Simulation summary

[DFT (r2SCAN)] Y2RuO5 (P63/mmc): mean atomic volume = 13.4 Å3/atom
[r2SCAN+rVV10] CuAlSn2O6 (C2/m): mean atomic volume = 11.3 Å3/atom
[DFT (PBEsol)] VCuSi2 (P4/nmm): mean atomic volume = 12.4 Å3/atom
[r2SCAN+rVV10] YP (F-43m): mean atomic volume = 30.8 Å3/atom; vs expt.: YP (Fm-3m): volume = 22.69 Å³/atom (diffraction)
[r2SCAN+rVV10] NiSn2Te3 (Cm): mean atomic volume = 27.8 Å3/atom
[hybrid DFT (HSE06)] Ti2ON2 (P1): mean atomic volume = 10.4 Å3/atom
[r2SCAN+rVV10] Hf2O3Se (P21/m): mean atomic volume = 14.2 Å3/atom
[DFT (r2SCAN)] SrVO3F (P-62c): mean atomic volume = 14.3 Å3/atom
[r2SCAN+rVV10] AgAu(OH)2 (P1): mean atomic volume = 11.2 Å3/atom
[r2SCAN+D4] LiGa4GeSb3 (P-42m): mean atomic volume = 24.7 Å3/atom
[r2SCAN+U+rVV10] Mn2WO7 (P3c1): mean atomic volume = 10.0 Å3/atom
[DFT (r2SCAN)] LaNbO3 (P-3): mean atomic volume = 14.8 Å3/atom
[r2SCAN+rVV10] AgCd2InS4 (Cmmm): mean atomic volume = 19.8 Å3/atom
[DFT (r2SCAN)] LaMnNi2 (P4/mmm): mean atomic volume = 18.6 Å3/atom
[DFT (r2SCAN)] Sr2AgF7 (C2/c): mean atomic volume = 14.3 Å3/atom
[r2SCAN+U+rVV10] NaMn3O6 (Cmcm): mean atomic volume = 12.2 Å3/atom